stishovite (SiO2) (P42/mnm), +2% uniaxial strain along [110]; non-SCC DFTB (tight binding); volume per atom 7.6 Å3/atom; vs experimental value: unstrained SiO2 (P42/mnm): volume 7.75 Å³/atom (diffraction)
zinc-blende GaP (F-43m), 0.5 GPa; revPBE; volume per atom 21.5 Å3/atom; vs experimental value: GaP (F-43m) at ambient pressure: volume 20.24 Å³/atom (diffraction)
Al3As2Sb (I-4m2); DFT (PBEsol); volume per atom 24.9 Å3/atom
rock-salt LiI; DFT-LDA; volume per atom 24.7 Å3/atom; vs experimental value: volume 27.00 Å³/atom (diffraction)